* BaAl2O4 in P6322: GW (G₀W₀@r²SCAN) computed band gap 6.73 eV [measured: BaAl2O4 (P63): optical gap = 6.5 eV (roughly, at 10 K, by ultraviolet excitation spectroscopy, on a powder)]
* BaBiAs in C2/m: HSE06 computed band gap 0.00 eV
* triclinic Co4Si in P-1, #2: r2SCAN computed band gap 0.00 eV
* Ir2Se3 in R-3c: HSE06 computed band gap 1.15 eV
* cubic Cs2AgCeI6 in Fm-3m, #225: r²SCAN+U computed band gap 2.03 eV
* trigonal PdRu2O6 in P321, #150: HSE06 computed band gap 0.71 eV
* monoclinic Cs2TlYBr6 in P2_1/c, #14: HSE06 computed band gap 4.56 eV
* tetragonal K2Ag3Cl8 in P4/mmm, #123: r²SCAN+rVV10 computed band gap 0.00 eV
* BaRhPtGe2 in I-4m2: r2SCAN computed band gap 0.00 eV
* Cu2CdGeSe4 in Pc: r2SCAN computed band gap 0.20 eV [measured: Cu2CdGeSe4 (stannite, I-42m): band gap = 1.29 eV (300 K, indirect)]
* monoclinic Fr3NbF7 in Cm, #8: HSE06 computed band gap 2.18 eV
* rhombohedral Cs12PaO7 in R-3, #148: HSE06 computed band gap 0.00 eV
* Y2TeSeS in C2/m: HSE06 computed band gap 2.44 eV
* orthorhombic Y11Zn4Al9 in Cmmm, #65: r2SCAN computed band gap 0.00 eV
* tetragonal BiThNTe2 in P4/nmm, #129: r²SCAN+rVV10 computed band gap 0.39 eV
* monoclinic RbCuHfTe3 in P2_1/m, #11: r²SCAN+rVV10 computed band gap 0.21 eV
* A15 Nb3Pb: r2SCAN computed band gap 0.00 eV [measured: band gap = 0 eV (A15, a metal, no gap)]
* triclinic Lu3Y13O24 in P1, #1: HSE06 computed band gap 5.54 eV
* monoclinic CsCaTaS4 in P2_1/m, #11: HSE06 computed band gap 3.43 eV
* orthorhombic Ba3In2Ge2 in Immm, #71: r2SCAN computed band gap 0.00 eV
* triclinic C18H14CuN8O8S2 in P-1, #2: r²SCAN+rVV10 computed band gap 1.66 eV
* orthorhombic FePt3Cu2 in Cmmm, #65: HSE06 computed band gap 0.00 eV
* orthorhombic Ba2HgF6 in Immm, #71: HSE06 computed band gap 5.09 eV
* tetragonal Nb5Mo4Mn in P4/mmm, #123: r2SCAN computed band gap 0.00 eV
* orthorhombic BaTeSe3 in Pnma, #62: HSE06 computed band gap 1.89 eV
* Cs9Tl4O3 in I23: r2SCAN computed band gap 0.00 eV
* C16H15Cl2NO2S in P-1: HSE06 computed band gap 4.74 eV
* cubic Rb3HSe in Pm-3m, #221: r²SCAN+rVV10 computed band gap 3.03 eV
* monoclinic Na2CePa2Se6 in C2/m, #12: HSE06 computed band gap 0.00 eV
* triclinic C14H12N4O4 in P-1, #2: HSE06 computed band gap 2.48 eV
* monoclinic NiP2Se6 in C2, #5: HSE06 computed band gap 0.70 eV
* orthorhombic AmP3O9 in C222_1, #20: r2SCAN computed band gap 0.73 eV